First-principles data

HSE run on Na2Li2Cu6Mg2As4S13 (I222, #23) finished: average volume per atom = 21.4 A^3/atom
r2SCAN+rVV10 run on Li2BeSiO4 (I-42m) finished: average volume per atom = 8.5 A^3/atom; vs experimental value: Li2BeSiO4 (Pc): volume = 8.88 Å³/atom (diffraction)
r²SCAN run on Zr12As13 (P-3m1) finished: average volume per atom = 20.9 A^3/atom
r2SCAN+U run on Mg3CdV4F16 (Cmm2, #35) finished: average volume per atom = 12.2 A^3/atom
r2SCAN+rVV10 run on Ba2PdH4 (Pnma, #62) finished: average volume per atom = 17.4 A^3/atom
r2SCAN+rVV10 run on Au2SiS3 (Cmce, #64) finished: average volume per atom = 24.8 A^3/atom
r²SCAN run on MnRhAl2 (I4/mmm, #139) finished: average volume per atom = 13.6 A^3/atom
r2SCAN+rVV10 run on Pr32RuBi15Sb15Te (Pm-3m) finished: average volume per atom = 33.6 A^3/atom